DFT results

Within DFT (PBEsol), CoNiSi4 (C2/m) (+0.75% biaxial strain in the (001) plane) is found to have a lattice constant a of 12.59 Å, a lattice constant b of 3.797 Å, a lattice constant c of 6.501 Å, a density of 4.997 g/cm³, a mean distance to the nearest neighbour of 2.298 Å and a shortest distance from Si to its first shell of neighbours of 2.280 Å.

Ti7NiSi8 (Pm) (-2.25% biaxial strain in the (001) plane) was studied in DFT (PBEsol), where its lattice constant a equals 6.178 Å, its lattice constant b equals 3.548 Å, its lattice constant c equals 10.13 Å, its density equals 4.631 g/cm³, its mean distance to the nearest neighbour equals 2.424 Å and its shortest distance from Ni to its first shell of neighbours equals 2.260 Å.

Within r2SCAN meta-GGA, VWSi4 (Cmmm) (-1% uniaxial strain along [100]) is found to have a lattice constant a of 4.444 Å, a lattice constant b of 7.795 Å, a lattice constant c of 4.485 Å, a density of 7.420 g/cm³, a mean distance to the nearest neighbour of 2.562 Å and a shortest distance from V to its first shell of neighbours of 2.578 Å.

PbAl₂SnO₆ (lead aluminum tin oxide) (#155) was studied in DFT (PBEsol), where its lattice constant a equals 5.295 Å, its lattice constant c equals 13.14 Å, its density equals 7.433 g/cm³ and its mean distance to the nearest neighbour equals 1.976 Å.

Within DFT-LDA, Si3CGe2 (P3m1) is found to have a lattice constant a of 3.615 Å, a lattice constant c of 9.046 Å, a density of 3.918 g/cm³ and a mean distance to the nearest neighbour of 2.136 Å.

Within DFT (PBE), a nanosheet of As₄Se₃S₃ (uniaxially strained by +2% along a shortest lattice vector) (remark: doubtful) is found to have a lattice constant a of 4.624 Å.

Within r2SCAN meta-GGA, TaWC₂ (tantalum tungsten carbide) (#25) is found to have a lattice constant a of 2.857 Å, a lattice constant b of 2.979 Å, a lattice constant c of 5.159 Å, a density of 14.71 g/cm³ and a mean distance to the nearest neighbour of 2.216 Å.

As measured, Sr2In2O5 (Ima2) has a = 15.84, b = 6.049, c = 5.81 Å (diffraction, on the paper's own axes). Within r2SCAN meta-GGA, brownmillerite Sr2In2O5 (Ima2) (+1.6% uniaxial strain along [100]) is found to have a lattice constant a of 16.14 Å, a lattice constant b of 6.042 Å, a lattice constant c of 5.821 Å, a density of 5.672 g/cm³, a mean distance to the nearest neighbour of 2.170 Å and a shortest distance from Sr to its first shell of neighbours of 2.498 Å.

LaAsTe3 (P21/m) was studied in DFT (PBE), where its lattice constant a equals 6.036 Å, its lattice constant b equals 7.298 Å, its lattice constant c equals 7.284 Å, its density equals 6.348 g/cm³, its mean distance to the nearest neighbour equals 2.769 Å and its β of the conventional cell equals 103.4 °.

Within DFT (PBE), the Pt-Zn compound Pt₃Zn₅ (#25) is found to have a lattice constant a of 4.542 Å, a lattice constant b of 5.636 Å, a lattice constant c of 4.634 Å, a density of 12.77 g/cm³, a mean distance to the nearest neighbour of 2.642 Å and a shortest distance from Zn to its first shell of neighbours of 2.621 Å.

Within r2SCAN meta-GGA, W3Mo5 (C2) (+1.2% biaxial strain in the (001) plane) is found to have a lattice constant a of 5.537 Å, a lattice constant b of 18.08 Å, a lattice constant c of 2.719 Å, a density of 13.37 g/cm³, a mean distance to the nearest neighbour of 2.719 Å and a shortest distance from W to its first shell of neighbours of 2.719 Å.

SrPbRu2O6 (Amm2) (+1.6% biaxial strain in the (001) plane) was studied in DFT (PBEsol), where its lattice constant a equals 7.516 Å, its lattice constant b equals 3.269 Å, its lattice constant c equals 9.911 Å, its density equals 8.088 g/cm³, its mean distance to the nearest neighbour equals 2.101 Å and its shortest distance from Ru to its first shell of neighbours equals 1.948 Å.